Task: estimate the PET-OMat-S (machine-learned potential) result for Ni2RuCo (#6).
Answer: shear modulus (Hill average) 103.4 GPa, Young's modulus (Hill average) 263.6 GPa, highest zone-centre vibration of the computed cell 268.1 cm⁻¹, energy relative to the Pmm2 order 3.736 meV/atom, Poisson's ratio (Hill average) 0.275 and longitudinal speed of sound in a polycrystal 5.791 km/s

Q: What does PET-OMat-S (machine-learned potential) give for Ag5Tl3 (C2/m) (remark: doubtful: it relaxed to a cell whose proportions differ from the given one's by over 8%)?
A: The shear modulus (Hill average) is 7.50 GPa, the Young's modulus (Hill average) is 21.48 GPa, the Poisson's ratio (Hill average) is 0.432, the longitudinal speed of sound in a polycrystal is 2.383 km/s, the transverse speed of sound in a polycrystal is 0.826 km/s and the elastic Debye temperature is 100.2 K.

Task: estimate the SevenNet-l3i5 (machine-learned potential) result for Ru3Ni2Sc6 (#71).
Answer: shear modulus (Hill average) 19.59 GPa, Young's modulus (Hill average) 55.04 GPa, Poisson's ratio (Hill average) 0.405, longitudinal speed of sound in a polycrystal 4.574 km/s, transverse speed of sound in a polycrystal 1.831 km/s and elastic Debye temperature 236.3 K

When TaKO3 (Pm-3m) is measured, the shear modulus is 124 GPa, the Young's modulus is 316 GPa, the C11 is 434.4 GPa (cubic perovskite, single crystal, Brillouin scattering), the C12 is 102.7 GPa (cubic perovskite, single crystal, Brillouin scattering) and the C44 is 99 GPa (cubic perovskite, single crystal, Brillouin scattering).
Q: What does DFT (LDA) give for TaKO3 (#221)?
A: The shear modulus (Hill average) is 133.8 GPa, the Young's modulus (Hill average) is 333.4 GPa, the elastic constant C11 is 491.1 GPa, the elastic constant C12 is 82.11 GPa and the elastic constant C44 is 100.1 GPa.

Q: What does PET-OMAD-S (machine-learned potential) give for MgCdSn2Sb4 (I-4)?
A: The shear modulus (Hill average) is 20.09 GPa, the Young's modulus (Hill average) is 52.26 GPa, the elastic constant C11 is 62.64 GPa, the elastic constant C12 is 35.45 GPa, the elastic constant C13 is 34.31 GPa and the elastic constant C33 is 59.40 GPa.

Q: What does MACE-MPA-0+D3(BJ) (machine-learned potential) give for AlO (#92)?
A: The shear modulus (Hill average) is 37.43 GPa, the Young's modulus (Hill average) is 100.4 GPa, the elastic constant C11 is 114.8 GPa, the elastic constant C12 is 86.88 GPa, the elastic constant C13 is 92.99 GPa and the elastic constant C33 is 217.8 GPa.

Q: What does PET-OMAD-S (machine-learned potential) give for NbTe (#194)?
A: The shear modulus (Hill average) is 65.55 GPa, the Young's modulus (Hill average) is 167.2 GPa, the elastic constant C11 is 162.3 GPa, the elastic constant C12 is 75.85 GPa, the elastic constant C13 is 117.4 GPa and the elastic constant C33 is 215.4 GPa.

Q: What does PET-OMat-S (machine-learned potential) give for Pd4Pt2Cu2Ru (#44)?
A: The shear modulus (Hill average) is 60.85 GPa, the Young's modulus (Hill average) is 163.5 GPa, the Poisson's ratio (Hill average) is 0.343, the longitudinal speed of sound in a polycrystal is 4.387 km/s, the transverse speed of sound in a polycrystal is 2.144 km/s and the elastic Debye temperature is 293.7 K.

Task: estimate the PET-OMat-S (machine-learned potential) result for ordered Fe3Ga0.5In0.5 (#123).
Answer: shear modulus (Hill average) 54.72 GPa, Young's modulus (Hill average) 143.5 GPa, elastic constant C11 156.4 GPa, elastic constant C12 109.9 GPa, elastic constant C13 112.9 GPa and elastic constant C33 155.0 GPa

Q: What does GFN1-xTB (tight binding) give for Ga3PAs2 (#164)?
A: The shear modulus (Hill average) is 27.57 GPa, the Young's modulus (Hill average) is 73.42 GPa, the elastic constant C11 is 105.8 GPa, the elastic constant C12 is 51.98 GPa, the elastic constant C13 is 59.11 GPa and the elastic constant C33 is 102.3 GPa.

Task: estimate the EAM (force field) result for Ni4Cu3Co (#123).
Answer: shear modulus (Hill average) 74.44 GPa, Young's modulus (Hill average) 192.1 GPa, elastic constant C11 278.7 GPa, elastic constant C12 59.04 GPa, elastic constant C13 123.9 GPa and elastic constant C33 204.9 GPa

Q: What does SevenNet-0 (machine-learned potential) give for AlAgNiTa (#216)?
A: The shear modulus (Hill average) is 30.14 GPa, the Young's modulus (Hill average) is 85.20 GPa, the elastic constant C11 is 179.1 GPa, the elastic constant C12 is 156.9 GPa, the elastic constant C44 is 57.16 GPa and the Poisson's ratio (Hill average) is 0.414.

Task: estimate the GFN1-xTB (tight binding) result for IrPd7 (Fm-3m).
Answer: shear modulus (Hill average) 22.96 GPa, Young's modulus (Hill average) 65.71 GPa, elastic constant C11 174.9 GPa, elastic constant C12 149.7 GPa, elastic constant C44 34.27 GPa and Poisson's ratio (Hill average) 0.431

Q: What does SevenNet-l3i5 (machine-learned potential) give for PdPbSe2O6 (#15)?
A: The shear modulus (Hill average) is 13.49 GPa, the Young's modulus (Hill average) is 35.96 GPa, the Poisson's ratio (Hill average) is 0.333, the longitudinal speed of sound in a polycrystal is 3.090 km/s, the transverse speed of sound in a polycrystal is 1.547 km/s and the elastic Debye temperature is 202.0 K.

Task: estimate the rev-vdW-DF2 result for LaHAt2 (#160).
Answer: shear modulus (Hill average) 13.95 GPa, Young's modulus (Hill average) 34.78 GPa, elastic constant C11 65.56 GPa, elastic constant C12 15.66 GPa and elastic constant C13 7.57 GPa

Task: estimate the DFT-r2SCAN result for Cu2Rb5KBr4 (#12).
Answer: shear modulus (Hill average) 6.20 GPa, Young's modulus (Hill average) 15.82 GPa, Poisson's ratio (Hill average) 0.276, longitudinal speed of sound in a polycrystal 2.561 km/s and transverse speed of sound in a polycrystal 1.424 km/s